Comparing methods with experiment: volume

Zr3Pd4P3 (Pnma): measured: 15.64 Å³/atom (295 K, diffraction) | calculated: DFT-r2SCAN 15.81 Å³/atom
C22H16N2O8 (P-1): measured: 9.88 Å³/atom (293 K, diffraction) | calculated: r2SCAN+rVV10 9.3 Å³/atom
Bi3Te4O10Cl5 (C2/m): measured: 18.85 Å³/atom (298 K, diffraction) | calculated: r2SCAN+rVV10 18.45 Å³/atom
CsGdP4O12 (P21/c): measured: 13.74 Å³/atom (292 K, diffraction) | calculated: DFT-r2SCAN 13.87 Å³/atom
Al(OH)2Cl·2H2O (C2/c): measured: 10.30 Å³/atom (296 K, diffraction) | calculated: r2SCAN+rVV10 10.1 Å³/atom
Eu3Cu2Zn2P4 (P-3m1): measured: 20.62 Å³/atom (diffraction) | calculated: DFT-r2SCAN 19.5 Å³/atom
SrFe2As2 (Fmmm): measured: 18.92 Å³/atom (diffraction) | calculated: DFT (LDA) 16.9 Å³/atom; DFT-PBEsol 17.36 Å³/atom
SrCu2(BO3)2 (I4/mcm): measured: 12.25 Å³/atom (diffraction) | calculated: DFT-r2SCAN 12.3 Å³/atom; r2SCAN+U 12.28 Å³/atom
C5H13NO (P212121): measured: 8.01 Å³/atom (100 K, diffraction) | calculated: r2SCAN+rVV10 7.39 Å³/atom
Bi2WO6 (C2/m): measured: 14.40 Å³/atom (diffraction) | calculated: PET-OMat-S+D3(BJ) (machine-learned potential) 14.09 Å³/atom; DFT-HSE06 13.82 Å³/atom; PET-OMAD-S (machine-learned potential) 13.76 Å³/atom; DFT-PBEsol 13.76 Å³/atom; DFT-r2SCAN 13.84 Å³/atom
C11H7AuIN (P-1): measured: 13.35 Å³/atom (296 K, diffraction) | calculated: rVV10 12.71 Å³/atom; r2SCAN+D3(BJ) 12.73 Å³/atom; r2SCAN+rVV10 12.57 Å³/atom
Na3Fe3(PO4)4 (C2/c): measured: 12.72 Å³/atom (diffraction) | calculated: r2SCAN+U 12.79 Å³/atom
EuCuGa3 (I4mm): measured: 19.39 Å³/atom (293 K, diffraction) | calculated: DFT-r2SCAN 18.74 Å³/atom
NpRh3 (Pm-3m): measured: 16.41 Å³/atom (diffraction) | calculated: DFT-PBE 16.24 Å³/atom; DFT-r2SCAN 16.24 Å³/atom
Chevrel phase HoMo6S8: measured: 17.87 Å³/atom (diffraction) | calculated: DFT-PBE 18.16 Å³/atom; DFT-r2SCAN 18.09 Å³/atom; r2SCAN+rVV10 17.82 Å³/atom
LaAu3(CN)6·3H2O (P63/mcm): measured: 14.42 Å³/atom (213 K, diffraction) | calculated: r2SCAN+rVV10 13.67 Å³/atom